DFT results

According to SevenNet-0 (machine-learned potential), half-Heusler ScPtSb has an atomic volume of 21.7 Å³ per atom.

According to HSE06, Hf2ZrSiO8 (I-4m2) (+1.5% biaxial strain in the (001) plane) has a computed E_gap of 6.03 eV.

According to GGA-PBEsol, Ge4SnSiN8 (R3m) (-1% biaxial strain in the (0001) plane) has a m_e* of 0.40 mₑ.

At the PET-OMat-S (machine-learned potential) level, NiCu7 (C2/m) shows a bulk elastic modulus of 152 GPa.

At the MACE-MPA-0 (machine-learned potential) level, CdZnGeO4 (Imma) shows a VRH shear modulus G of 46.71 GPa and a Young's modulus (Voigt–Reuss–Hill average) of 127.3 GPa.

At the r²SCAN level, Zn3V2O8 (Cmce) shows a directional harmonic mean hole mass ⟨1/m_h*⟩⁻¹ of 1.530 mₑ.

At the GGA-PBEsol level, a nanosheet of CrFeBr4 (remark: not the ground state) shows an electron work function of 4.58 eV.

At the PBE+D3(BJ) level, HfSnF8 (P2) shows a density ρ of 5.458 g cm⁻³, an average nearest-neighbor distance of 1.986 angstrom, a cell length a of 4.983 angstrom, a b of 5.382 angstrom, a lattice parameter c of 5.237 angstrom and an angle β between the conventional lattice vectors a and c of 103.3 degrees.

According to LDA, tellurium (Pm-3m) (at 1.5 GPa) has a computed E_gap of 0.00 eV. Experimentally, Te (P3121) at ambient pressure has a band gap of 0.34 eV (300 K).

According to LDA, ordered Sn0.5Ge0.5Se2 (P-3m1) has an atomic volume of 22.9 Å³ per atom.

According to r²SCAN, cubic strontium difluoride (at 4 GPa) has an atomic volume of 15.5 Å³ per atom. In the lab, SrF2 (Fm-3m) at ambient pressure shows a volume of 16.26 Å³/atom (diffraction).

At the r²SCAN level, LiGaSiO4 (C2/m) shows a m_e* of 0.42 mₑ.

According to r²SCAN, magnesium germanium nitride (P3m1) (-1.5% uniaxial strain along [0001]) has a computed E_gap of 0.61 eV. Experiment gives MgGeN2 (Pna21) a band gap of 4.28 eV (film, optical transmittance).

At the LDA level, 1T-platinum(IV) selenide (at 1 GPa) shows a lowest Γ-point phonon frequency excluding acoustic modes (imaginary reported as negative) of 165.3 cm^-1.

According to GFN1-xTB (tight binding), InGa2P3 (I-4m2) has an atomic volume of 23.4 Å³ per atom.

According to vdW-DF-cx, Ti2HfMoSi4 (Pmm2) has a DOS near E_F (about ±0.2 eV) of 0.482 states/eV per atom.

At the GGA-PBE level, TiMoN2 (P6_3/mmc) (-2% biaxial strain in the (0001) plane) shows a DOS near E_F (about ±0.2 eV) of 0.570 states/eV per atom.

According to revTPSS, B20 manganese silicide (P2_13) (+1% biaxial strain in the (001) plane, other dimensions held) has a DOS near E_F (about ±0.2 eV) of 0.531 states/eV per atom, a spin polarisation in the vicinity of the Fermi level of -71.30 % and a maximum local spin moment of 1.061 Bohr magnetons. Experiment gives unstrained MnSi (B20, P213) an ordered moment of 0.4 μB (for Mn, approximate, helical ordered state).

According to GGA-PBE, CsCl-type cobalt monosilicide (Pm-3m) (+2.4% biaxial strain in the (111) plane) has a DOS near E_F (about ±0.2 eV) of 0.830 states/eV per atom, a mean Fermi velocity ⟨v_F⟩ of 2.466 10⁵ m/s, a spin polarisation in the vicinity of the Fermi level of -58.36 %, a maximum local spin moment of 0.615 Bohr magnetons, an E_strained − E_unstrained of 10.42 meV/atom and an average in-plane stress (tensile positive) of 6.530 GPa.

According to PBEsol+U, TaSbO5 (Pmmm) has a lowest Γ-point phonon frequency excluding acoustic modes (imaginary reported as negative) of -128.5 cm^-1.

At the WC level, zinc silicon diphosphide (I-42d) (on the lattice of ZnGeP2) shows a computed E_g^dir of 1.373 eV. As measured, unstrained ZnSiP2 (I-42d) has a smallest direct gap of 3.03 eV (80 K, thermoreflection).

At the GGA-PBEsol level, Zr4Al2SbP (Pm) (-1.5% biaxial strain in the (001) plane) shows a cell length a of 5.353 angstrom, a b of 3.827 angstrom, a lattice parameter c of 7.369 angstrom, a density ρ of 6.288 g cm⁻³, an average nearest-neighbor distance of 2.646 angstrom and a minimum first-shell coordination distance d_min of P of 2.478 angstrom.

At the GGA-PBEsol level, La2MnCoPb2 (P-4m2) shows a cell length a of 4.609 angstrom, a lattice parameter c of 7.028 angstrom, a density ρ of 8.966 g cm⁻³ and an average nearest-neighbor distance of 2.867 angstrom.

According to GGA-PBEsol, Sc2In3AlN6 (Amm2) has a m_e* of 0.19 mₑ.